LaRh3Al2 (P6/mmm) by PBEsol => formation energy -0.86 eV per atom
GaTeCl (Pnnm) by DD-r²SCANH with spin-orbit coupling => excess of the least direct gap over the band gap by DD-r2SCANH 0.06 eV
Zr2HgN (P63/mmc) by r2SCAN => phonon-limited resistivity at 300 K along the best direction in r2SCAN 17.75 μΩ cm, ratio of the highest to the lowest resistivity by direction in r2SCAN 1.99, phonon-limited resistivity at 77 K by Ziman's formula in r2SCAN 3.01 μΩ cm, rise of the phonon-limited resistivity with temperature at 300 K in r2SCAN 0.39 % per K, Drude lifetime of the electrons at 300 K in r2SCAN 13.1 fs, plasma energy in r2SCAN 4.19 eV
LiSn (Pm-3m) by r²SCAN+rVV10 => share of sunlight that a flat surface absorbs 9 %, plasmonic quality −ε1/ε2 at 532 nm 5.51, reflectance at 532 nm 92 %, transmittance of daylight through a film 10 nm thick 34 %, contrast of the reflectance between polarisations at 532 nm 0 points, ratio of the second-greatest to the greatest of the three principal plasma energies 1
ZrMnAs (F-43m) by r2SCAN => largest atomic moment 2.55 μB, magnetisation 0.43 T, size of the spin polarisation at Fermi level 100 %, lead of parallel spins over the best other order 16 meV per magnetic atom
ScMo3C4 (Pm-3m) by r2SCAN => volume 10.6 Å³ per atom
bismuth sulfide chloride (Pnma) by optB86b-vdW => formation energy -0.76 eV per atom; vs measured: formation enthalpy -207.5 kJ/mol (powder, 298 K, decomposition pressure measurements)
NaHgBi2 (P4/mmm) by r²SCAN+rVV10 => volume 27.9 Å³ per atom
α-caesium molybdate (Pnma) by r2SCAN => formation energy -2.29 eV per atom; vs measured: formation enthalpy -1514.6 kJ/mol
PtTe2 (P-3m1) by r²SCAN+rVV10 => magnetic moment 0.00 μB per atom
InTiNbO6 (P42) by r2SCAN => static dielectric constant 37.8
PdGe2Se2S2 (P2/m) by r²SCAN+rVV10 (remark: without LO-TO splitting) => highest zone-center phonon 384 cm⁻¹
LuReB4 (Cmmm) by PBEsol => formation energy -0.62 eV per atom
In2NbS2 (R3m), wavelength: 633, thickness: 10 by r²SCAN, for the best-conducting or the mean polarisation => energy of the lowest plasmon for the best-conducting or the mean polarisation 4.15 eV
Zr3FeAl3Ge2 (P-62m) by r2SCAN => formation energy -0.62 eV per atom
Sr2PdSiC6 (P-6m2) by r2SCAN => width of the hyperbolic range of photon energy 0.62 eV, chroma C* 22, lightness L* 80, redness a* -1, yellowness b* 22, least plasma energy over polarisations 0.88 eV
zeta-Ta4C3 (R-3m) by r2SCAN => density 14.68 g/cm³, energy above competing phases -2 meV/atom, cohesive energy 8.53 eV/atom, states at Fermi level 0.20 per eV per atom
Lu2CSb (P63/mmc) by r2SCAN => volume 20.4 Å³ per atom
CdZr(BO3)2 (R-3) by r2SCAN => formation energy -2.71 eV per atom
(HF)4(NF3) (P1) by BSE on r²SCAN => linear dichroism of the N K edge 14.048 Mb, depth of the N K edge's first peak under the conduction band by the Bethe-Salpeter equation 9.6 eV
Pd3ZnIn2 (P-3m1) by r2SCAN => bulk modulus 140 GPa, shear modulus 28 GPa, Young's modulus 78 GPa
Li4Be2P2S (I4/mmm) by r2SCAN => calculated band gap 1.98 eV
Li2HgOCl2 (Cmc21) by r²SCAN+rVV10 (remark: without LO-TO splitting) => highest zone-center phonon 610 cm⁻¹
SrLa5Cd2 (P4/mmm) by r2SCAN => formation energy -0.18 eV per atom